In the lab, NaO3Cl (P213) shows a volume of 14.18 Å³/atom (diffraction). Calculations on cubic NaO3Cl with DFT-HSE06 yield a volume of 14.5 Å³ per atom.
With HISS, we obtain for a (100)-oriented ordered In0.8Ga0.2Te surface in Immm (film 8.6 angstroms in thickness) a DOS near EF (about ±0.2 eV) of 0.272 states/eV per atom.
With DFT (LDA), we obtain for a neutral Li interstitial in Li2PdBr6 in P-31m (27-atom cell, from the pure elements) (remark: doubtful: it includes the strain energy of another functional's geometry) an E_form of -2.48 eV.
With HSEsol, we obtain for a (100)-oriented Ru2YbSi2 surface in I4/mmm (film 6.2 angstroms in thickness) (remark: doubtful: it includes the strain energy of another functional's geometry) an E_surf of 2.35 J/m^2.